When an As substitutional on Se in tetragonal N2 Se1 Th2 (space group #139) (on 1 of 5 sublattice sites) is calculated with HSE, the calculated largest spacing between adjacent energy levels near the Fermi level is 1.676 eV, the calculated HOMO-LUMO gap is 0.000 eV, the total spin magnetic moment of the cell is 1 μ_B and the highest spin moment of any atom is 0.295 μ_B.
We ran PW91 on monoclinic zirconium digermanide (space group #11) and found that its average DOS within approximately ±0.4 eV of the Fermi level is 0.283 states/eV per atom.
When trigonal Al3 Nb1 Ti2 (space group #164) is calculated with GGA-PBE (remark: doubtful: it includes the strain energy of another functional's geometry), the E_form is -0.3 eV atom⁻¹.
When hexagonal Ge1 Mo1 (space group #191) is calculated with GGA-PBE, the average DOS within approximately ±0.2 eV of the Fermi level is 0.606 states/eV per atom.
We ran PET-OMAD-S+D3(BJ) (machine-learned potential) on 2H beta-gallium monoselenide and found that its average volume per atom is 23 Å^3/atom. In the lab, it shows a volume of 24.24 Å³/atom (diffraction).
We ran GGA-PBEsol on Sr (space group Im-3m) and found that its bulk modulus is 13 GPa. Measurements on Sr (Fm-3m) find a bulk modulus of 12.1 GPa.
When a (100) slab of orthorhombic Co2 Ni1 Si6 (space group #71) (5.6 Å thick) is calculated with GGA-PBE, the average DOS within approximately ±0.2 eV of the Fermi level is 0.505 states/eV per atom.
We ran PET-OMat-S+D3(BJ) (machine-learned potential) on rocksalt lutetium(III) nitride and found that its average volume per atom is 13 Å^3/atom. As measured, it has a volume of 13.53 Å³/atom (diffraction).
When triclinic Hf1 N2 Zr1 (space group #2) is calculated with r²SCAN, the average DOS within approximately ±0.4 eV of the Fermi level is 0.315 states/eV per atom.
We ran PET-OMat-S (machine-learned potential) on monoclinic Ge4 Si2 Ta3 (space group #5) and found that its isotropic shear modulus μ (Hill approximation) is 102.8 GPa, its VRH-averaged elastic modulus E is 254.2 GPa, its Poisson's ratio (Hill) is 0.236, its polycrystalline P-wave velocity is 5.364 km/s, its shear sound speed (polycrystalline) is 3.152 km/s and its Debye temperature from elastic constants is 414.0 K.
When rhombohedral perovskite BiAlO3 is calculated with GGA-PBE, the lattice parameter a is 5.427 Å, the lattice constant c is 13.48 Å, the crystal density is 8.228 g cm⁻³, the average distance from each atom to its closest neighbor is 1.985 Å and the shortest interatomic contact is 1.897 Å. Measurements on it find a = 5.375, c = 13.391 Å (powder) and a density of 8.201 g/cm³ (perovskite, from unit-cell volume).
We ran GGA-PBE on a Zr substitutional on Hf in C15 HfFe2 (space group #227) (dopant: Zr, 12.5%) and found that its lattice parameter a is 6.985 Å, its average bond length at the dopant site (16 nearest neighbors) is 2.935 Å and its relative variation of the volume per atom is 0.268 %.
We ran MACE-MPA-0 (machine-learned potential) on monoclinic Mg1 O4 Si1 Zn1 (space group #12) and found that its average volume per atom is 11 Å^3/atom.
We ran GGA-PBE on hexagonal Co1 Cu1 (space group #187) and found that its magnetic moment per atom is 0.8 μB/atom.
We ran GGA-PBE on trigonal C1 Si1 Sn1 Ti1 (space group #156) and found that its E_form is 0.6 eV atom⁻¹.
We ran r2SCAN+D3(BJ) on villiaumite (sodium fluoride) and found that its average volume per atom is 12 Å^3/atom. In the lab, NaF (Fm-3m) shows a volume of 12.49 Å³/atom (341 K, diffraction).
When a neutral missing Si atom (site 1 of 2) in monoclinic Ge3 N8 Si3 (space group #5) (28-atom cell, μ_i = μ_i(pure element)) is calculated with PET-OMat-S (machine-learned potential), the formation enthalpy is 9.9 eV.
We ran GGA-PBE on a sheet of orthorhombic GeS (space group Pnma) (2 layers) and found that its orientationally averaged effective hole mass (harmonic average) is 1.328 m₀.
We ran LDA on an I substitutional on S in trigonal Pt1 S1 Se5 Sn2 (space group #156) (on 1 of 4 sublattice sites) (remark: doubtful: it includes the strain energy of another functional's geometry) and found that its energy of substitution is 0.1 eV.
We ran GGA-PBE on a (110) slab of cubic hafnium metal (space group #225) (14.0 Å thick) (remark: doubtful: it includes the strain energy of another functional's geometry) and found that its surface energy is 1.9 J m-2.
When monoclinic Co4 Cu1 Ir1 Mo1 W1 (space group #6) is calculated with PET-OMat-S (machine-learned potential), the bulk modulus is 242 GPa.
When a (10-10) slab of wurtzite gallium(III) antimonide (11.2 Å thick) is calculated with r²SCAN, the average distance from each atom to its closest neighbor is 2.625 Å, the slab thickness between the outermost nuclei is 9.308 Å and the shortest interatomic contact is 2.572 Å.
When RhO2 (space group P42/mnm) is calculated with GGA-PBEsol, the average DOS within approximately ±0.2 eV of the Fermi level is 0.606 states/eV per atom.
We ran rev-vdW-DF2 on an In substitutional on Mo (next to 2 S and 4 Se) in orthorhombic Mo2 S3 Se1 (space group #44) (on 1 of 8 sublattice sites) and found that its calculated HOMO-LUMO gap is 0.000 eV.